First-principles data

compound, symmetry, case, functional, result, experiment
ScZnInO₄, R3m, biaxially strained by +2% in the (0001) plane, PBEsol, "energy relative to the unstrained cell 9.076 meV/atom; mean in-plane stress, positive in tension 5.737 GPa", -
trigonal GST-147, -, -, rev-vdW-DF2, volume 31.6 Å³ per atom, -
wurtzite zinc oxide, P6₃mc, -, PBEsol, density 5.730 g/cm³; mean distance to the nearest neighbour 1.970 Å; lattice constant a 3.231 Å; lattice constant c 5.216 Å; mean distance from the Zn site to its 4 nearest neighbours 1.971 Å, "density 5.606 g/cm³ (hexagonal, 293 K), a = 3.252, c = 5.203 Å"
Pb₂HfNbO₆, P4/mmm, -, LDA, volume 13.2 Å³ per atom, -
Cu₂NF, P4̄m2, -, PBEsol, computed band gap 0.00 eV, -
BeVMn, Ama2, +1.5% biaxial strain in the (001) plane, AM05, density of states within about 0.4 eV of the Fermi level 0.846 states/eV per atom, -
Ga3Al3P4As2, Pmm2, -, r²SCAN, computed smallest direct gap 1.838 eV, -
SnSi₃O₈, C2, -, SevenNet-0 (machine-learned potential), shear modulus (Hill average) 24.58 GPa; Young's modulus (Hill average) 43.55 GPa, -
HfTiO₄ (hafnium titanate), P2/c, -, PBEsol, computed band gap 3.05 eV, "HfTiO4 (orthorhombic, Pbcn): optical gap 3.42 eV (film, annealed, indirect allowed transition, XPS Hf:Ti 0.38:0.62, optical absorption)"
Sc₂InAlN₄, Cm, under an applied pressure of 2.5 GPa, PBEsol0, computed band gap 3.13 eV, -
Al₂CS, R3m, biaxially strained by -3.6% in the (0001) plane, PBE+D3, mean electron effective mass 0.32 electron masses, -
GeSi2, I-4m2, "+1% biaxial strain in the (001) plane, other dimensions held", PBEsol, mean distance to the nearest neighbour 2.398 Å; shortest distance from Si to its first shell of neighbours 2.382 Å; longest distance from Si to its first shell of neighbours 2.419 Å, -